indium telluride In2Te3 (No. 109) by M06-SX -> theoretical band gap 2.05 eV; vs experiment: In2Te3 (high-temperature, sphalerite, F-43m): band gap = 1.04 eV (298 K)
InCd2SbO6 (No. 146), +0.75% uniaxial strain along [0001] by sX-LDA -> theoretical band gap 2.22 eV
TiRhCoTl intermetallic (No. 216) by WC -> theoretical band gap 0.00 eV
MnH2 (Pbcn), on the lattice of MgH2 by DFT (PBEsol) -> theoretical band gap 0.00 eV
NaCoC4O4 (I-4m2) by hybrid DFT (HSE06) -> theoretical band gap 4.66 eV
Cu3SbTe4 (No. 121), +2% biaxial strain in the (001) plane by DFT (r2SCAN) -> theoretical band gap 0.00 eV
oxammite (C2H10N2O5) by HSE06+D3(BJ) -> theoretical band gap 5.09 eV
Cd7Se6Te (No. 160) by hybrid DFT (HSE06) -> theoretical band gap 0.84 eV
platinum palladium nickel germanide PtPd2NiGe4 (No. 6), +4.5% uniaxial strain along [001] by WC -> theoretical band gap 0.00 eV
InBPSb (No. 156), -3.6% uniaxial strain along [1-100], other dimensions held by hybrid DFT (HSE06) -> theoretical band gap 0.43 eV
Ag4SiGeS6 (No. 1) by evGW0@r2SCAN -> theoretical band gap 2.09 eV
CaCo2Sn7 intermetallic (No. 139) by hybrid DFT (HSE06) -> theoretical band gap 0.00 eV
ordered Nb0.3Ta0.7 (No. 12) by TM -> theoretical band gap 0.00 eV
Cs2CrClBr5 (I4mm), spins alternating (101) planes by hybrid DFT (HSE06) -> theoretical band gap 0.00 eV
thorium sulfide ThS2 (No. 129) by PBEsol+SOC -> theoretical band gap 0.26 eV
strontium lanthanum vanadium oxide SrLaVO4 (No. 107) by HISS (remark: doubtful) -> theoretical band gap 2.27 eV
lead tin telluride PbSnTe2 (No. 123), -1.5% biaxial strain in the (001) plane by TPSS (remark: doubtful: the gap is so narrow that the bands may be crossed or inverted) -> theoretical band gap 0.06 eV
ScZrBi intermetallic (No. 139), -3% biaxial strain in the (110) plane by DFT-LDA -> theoretical band gap 0.00 eV
yttrium palladium antimonide YPd2Sb (No. 225) by rSCAN -> theoretical band gap 0.00 eV
CrRh2Te4 (C2/m), -3% biaxial strain in the (100) plane by PBEsol+DMFT -> theoretical band gap 0.00 eV
Bi2OS2 (No. 129), -2.25% biaxial strain in the (001) plane, other dimensions held by HSE06+D3 -> theoretical band gap 1.29 eV; vs experiment: unstrained Bi2OS2 (tetragonal layered, CeOBiS2 type, P4/nmm): band gap = 0.99 eV (powder, diffuse reflectance)
barium bismuth iodide Ba2BiI (No. 166) by DD-RSH-CAM -> theoretical band gap 1.68 eV
HfGeO4 (No. 12), on the lattice of TiGeO4 by hybrid DFT (HSE06) -> theoretical band gap 5.53 eV
rubidium cobalt fluoride Rb2CoF6 (No. 225), -1.2% uniaxial strain along [001] by AM05 -> theoretical band gap 0.00 eV